| Compound | Symmetry | Case | Method | Remark | Formation energy [eV/atom] | measured |
|---|---|---|---|---|---|---|
| Ni6MoW | #187 | - | RPBE | - | 0.0 | - |
| PdPtTe2SeS | #6 | superlattice period 1 + 1 | PBEsol | doubtful: it includes the strain energy of another functional's geometry | -0.3 | - |
| InHf | #62 | - | PBE | doubtful: it includes the strain energy of another functional's geometry | 0.0 | - |
| VTaC | #156 | - | revPBE | - | -0.6 | - |
| Ti2Zr2SiGe | C2/m | 2 + 2 superlattice | PBEsol | - | -0.7 | - |
| Sc4GaYN6 | #13 | superlattice period 2 + 2 | PBE | - | -1.5 | - |
| Ti2PdPtGeSi | P-4m2 | 2 + 2 superlattice | BLYP | doubtful: it includes the strain energy of another functional's geometry | -0.7 | - |
| Pd2Ni2SiGe3 | #6 | superlattice period 2 + 2 | r²SCAN | - | -0.4 | - |
| NbTaN2 | #44 | superlattice period 3 + 3 | MACE-MPA-0 (machine-learned potential) | - | -1.0 | - |
| tetragonal titanium hydride | - | - | PBEsol | - | -0.6 | formation enthalpy = -144 kJ/mol (the most negative of five values that differ by 15%) |
| cadmium chloride | - | two-dimensional (2D) nanosheet | MS2 | doubtful: it includes the strain energy of another functional's geometry | -1.2 | - |
| Nb2SSeTe2 | #156 | - | PBE | doubtful: it includes the strain energy of another functional's geometry | -0.7 | - |
| SnGe3S2Se2 | Pm | - | rev-vdW-DF2 | - | -0.4 | - |
| tin dioxide | - | two-dimensional (2D) nanosheet | PBEsol | doubtful: it includes the strain energy of another functional's geometry | -1.6 | - |
| Sn2ZrHfO8 | #21 | - | SevenNet-l3i5+D3(BJ) (machine-learned potential) | - | -2.5 | - |
| Fe2Pd | #139 | - | PBE | - | 0.0 | - |
| paraelectric hexagonal YMnO3 | P63/mmc | - | LDA | - | -2.9 | - |
| Mo2Hf2CN3 | #156 | - | r²SCAN | doubtful: it includes the strain energy of another functional's geometry | -0.8 | - |
| CoMnLa2SiGe | #25 | superlattice period 1 + 1 | SevenNet-l3i5 (machine-learned potential) | - | -0.6 | - |
| Al4Cu2NbTi | #115 | - | PET-OMAD-S (machine-learned potential) | - | -0.2 | - |
| VMgAsP | #164 | superlattice period 4 + 4 | PET-OMat-S (machine-learned potential) | - | -0.4 | - |
| CrFeTe2 | Pmma | 1 + 1 superlattice | PBE | not the ground state; doubtful: it includes the strain energy of another functional's geometry | 0.1 | - |
| Ga3SbAs2 | P3m1 | - | r²SCAN | doubtful: it includes the strain energy of another functional's geometry | -0.3 | - |
| ZnCuO2 | #156 | - | MS2 | doubtful: it includes the strain energy of another functional's geometry | -0.8 | - |